## HfMo2N3 [P-3m1, no. 164]
PBE results
density of states N(E) averaged over approximately E_F ± 0.4 eV: 0.379 states/eV per atom

## ilmenite TiFeO3 [R-3]
PBEsol results
atomic volume: 10 Å³/atom
observed: volume = 10.53 Å³/atom (diffraction)

## Ir3In [Pm-3m, no. 221]
LDA results
density of states N(E) averaged over approximately E_F ± 0.2 eV: 1.055 states/eV per atom

## YHfN2 [P4/mmm, no. 123], on the lattice of LaHfN2
PBEsol results
density of states N(E) averaged over approximately E_F ± 0.2 eV: 0.238 states/eV per atom
avg. Fermi velocity v_F: 8.397 10⁵ m/s

## titanium(IV) oxide [Fd-3m, no. 227], -2.4% uniaxial strain along [001], other dimensions held
PET-MAD-S 1.6 (machine-learned potential) results
E(ε) − E(0): 4.527 meV atom⁻¹
uniaxial stress σ (positive in tension): -2.513 GPa

## MoSn2Se6 [C2/m, no. 12], on the lattice of MoSn2S6
rev-vdW-DF2 results
calculated energy gap: 0.0 eV

## NaLi2 [Fd-3m, no. 227], at 2.5 GPa
PBEsol results
atomic volume: 22 Å³/atom

## PdNiSi2 [Pmc21, no. 26]
PBE results
atomic volume: 14 Å³/atom

## nickel sulphide [Fm-3m, no. 225], +0.5% biaxial strain in the (001) plane
WC results
calculated energy gap: 0.0 eV
observed: unstrained NiS (hexagonal NiAs-type, low-temperature phase, P63/mmc): band gap = 0.15 eV (single crystal, optical reflectivity)

## Ga2AlSb3 [P3m1, no. 156]
r²SCAN results
m_h* (harmonic average over directions): 0.115 m0

## As4Se4BrClI2, free-standing 2D crystal, +2.25% uniaxial strain along a shortest lattice vector, other dimensions held
PBE results
IP: 5.4 eV

## NaYGe2O6 [P4/mmm, no. 123]
PBEsol results
m_h* (harmonic average over directions): 1.802 m0

## BaScIr6Si4 [P6/mmm, no. 191], at 12 GPa
PBEsol results
atomic volume: 16 Å³/atom

## SnSi3C4 [Pmm2]
PET-OMat-S (machine-learned potential) results
remark: doubtful: it includes the strain energy of another functional's geometry
formation enthalpy: 0.7 eV per atom

## Ni7Pt [Fm-3m, no. 225]
MACE-MPA-0 (machine-learned potential) results
formation enthalpy: 0.0 eV per atom

## Al3As2Sb [Imm2, no. 44], +0.8% uniaxial strain along [100]
PBEsol results
atomic volume: 25 Å³/atom

## NbSi3C2Ge2 [P3m1, no. 156], at 6 GPa
PW91 results
density of states N(E) averaged over approximately E_F ± 0.4 eV: 0.364 states/eV per atom

## Hf3TiSi8 [C222, no. 21], +3% biaxial strain in the (001) plane
PET-MAD-S 1.6 (machine-learned potential) results
atomic volume: 16 Å³/atom

## Ga2TeSe, free-standing 2D crystal
PBEsol results
remark: without LO-TO splitting
highest phonon wavenumber at q = 0 (without LO–TO splitting): 297 cm⁻¹

## CrMoN2 [P4/mmm, no. 123]
HSE06 results
remark: doubtful
magnetic moment per atom: 0.2 μ_B/atom

## LaI2, sheet, +0.8% biaxial strain in its plane
MACE-MPA-0 (machine-learned potential) results
E(ε) − E(0): 1.229 meV atom⁻¹
mean normal membrane stress (tension positive): 0.466 N/m

## Cu2AsCl [P3m1, no. 156], +2% biaxial strain in the (0001) plane, other dimensions held
PBE results
calculated energy gap: 0.0 eV

## SnPbHf2O6 [Amm2], -1% biaxial strain in the (010) plane
GLLB-SC results
m_h* (harmonic average over directions): 0.666 m0

## Ge3C [R3m, no. 160]
PBE results
bulk modulus B_0: 82 GPa

## SnGeSTe [R3m]
rev-vdW-DF2 results
C13: 25.03 GPa
C33: 42.20 GPa
C44: 32.01 GPa
isotropic Poisson ratio (VRH): 0.235
longitudinal acoustic velocity (polycrystalline average): 3.579 km/s
polycrystalline transverse sound velocity: 2.105 km/s

## Hf2ZrTiO8 [P-42m, no. 111], +1.2% biaxial strain in the (001) plane
r²SCAN results
strain perpendicular to the (001) plane: -0.857 %

## RhPt2Pd2Au3 [P2/m, no. 10], -3% biaxial strain in the (001) plane
LDA results
remark: doubtful
magnetic moment per atom: 0.0 μ_B/atom

## manganous sulfate [Cmcm, no. 63], spins ferromagnetic
PBEsol results
largest local magnetic moment (spin contribution): 4.093 μ_B
observed: MnSO4 (orthorhombic, Cmcm): ordered moment = 4.8 μB (for Mn, 4.2 K)

## cubic perovskite lanthanum aluminium oxide, +1% biaxial strain in the (111) plane
PET-OMAD-S (machine-learned potential) results
E(ε) − E(0): 3.094 meV atom⁻¹
mean in-plane stress (negative in compression): 4.442 GPa

## Fe3Co2 [C2/m, no. 12], +1% biaxial strain in the (010) plane
PBE results
atomic volume: 12 Å³/atom

## ZrSe2 [Fm-3m]
PBE results
avg. Fermi velocity v_F: 3.245 10⁵ m/s
C11: 151.8 GPa
C12: 50.24 GPa
C44: -5.26 GPa

## AgCrSeTe [R3m], +1.5% biaxial strain in the (0001) plane
optB88-vdW results
atomic volume: 28 Å³/atom